DFT results

crystal & space group & system & method & remark & volume [Å^3/atom] & observed \\
\hline
rhombohedral Co3NiSi8 & R-3m & biaxially strained by +1% in the (0001) plane & DFT-PBE & - & 13.1 & - \\
rhombohedral Ga8P3NAs4 & R3m & - & DFT-r2SCAN & - & 20.2 & - \\
rhombohedral ordered Sn0.3Si0.7 & R3m & biaxially strained by -0.75% in the (0001) plane & GFN1-xTB (tight binding) & - & 24.7 & - \\
tetragonal Ba2MnFeO6 & P4/mmm & biaxially strained by +1% in the (001) plane & PET-OMat-S (machine-learned potential) & - & 13.2 & - \\
bcc Mo & - & biaxially strained by +0.8% in the (001) plane & rSCAN & - & 15.8 & unstrained Mo (Im-3m): volume = 15.57 Å³/atom (diffraction) \\
hexagonal Ba2CuTe3 & P-6 & - & DFT-PBE & - & 49.5 & - \\
TiNbC & P3m1 & - & PET-OMAD-S (machine-learned potential) & - & 13.3 & - \\
tetragonal BaCdBiF & P4/nmm & - & optB88-vdW & - & 28.0 & - \\
rhombohedral ordered In0.4Ga0.4Al0.2N & R3m & - & PET-OMat-S (machine-learned potential) & - & 13.2 & - \\
tetragonal KAg2AsO4 & I-42m & - & DFT-PBE & - & 16.2 & volume = 15.42 Å³/atom (293 K, diffraction) \\
BaNi2AsSb & I4mm & - & DFT-PBE & - & 21.6 & - \\
Hf3ZrS5Se3 & Pm & +4.5% uniaxial strain along [100] & PET-OMAD-S+D3(BJ) (machine-learned potential) & - & 21.6 & - \\
orthorhombic MgSn2O3 & Cmc2_1 & - & CHGNet 0.3.0 (machine-learned potential) & - & 17.6 & - \\
tetragonal TlGaBi2 & P4/mmm & biaxially strained by -1% in the (001) plane & DFT-PBEsol & - & 27.5 & - \\
trigonal Zn2PCl & P3m1 & biaxially strained by +0.75% in the (0001) plane & PBEsol+D3(BJ) & - & 20.8 & - \\
monoclinic PtIrNi2Si4 & Pm & - & DFT-PBEsol & - & 13.3 & - \\
orthorhombic Zr2Sn3O10 & Cmmm & - & rigid-ion Morse (force field) & - & 12.3 & - \\
tetragonal HgInGaTe4 & I-4 & biaxially strained by +2.25% in the (001) plane & DFT-r2SCAN & - & 35.5 & - \\
monoclinic YCN & C2/m & - & DFT-r2SCAN & - & 14.2 & - \\
orthorhombic TiTaW2Co12 & Amm2 & biaxially strained by +1.5% in the (001) plane & DFT-PBEsol & - & 11.4 & - \\
tetragonal PbAl2ZrO6 & I-42m & - & SevenNet-l3i5 (machine-learned potential) & - & 10.6 & - \\
trigonal TaMo3S4Se4 & P3m1 & - & GFN1-xTB (tight binding) & doubtful: it relaxed to a cell whose proportions differ from the given one's by over 8% & 18.6 & - \\
tetragonal MnFe2PdNi8 & P4mm & under uniaxial strain of -0.75% in the [001] direction & DFT-PBE & - & 11.6 & - \\
rhombohedral CuGaO2 & R3m & under uniaxial strain of +1% in the [1-100] direction & DFT-PBEsol & - & 11.9 & unstrained CuGaO2 (R-3m): volume = 11.32 Å³/atom (diffraction) \\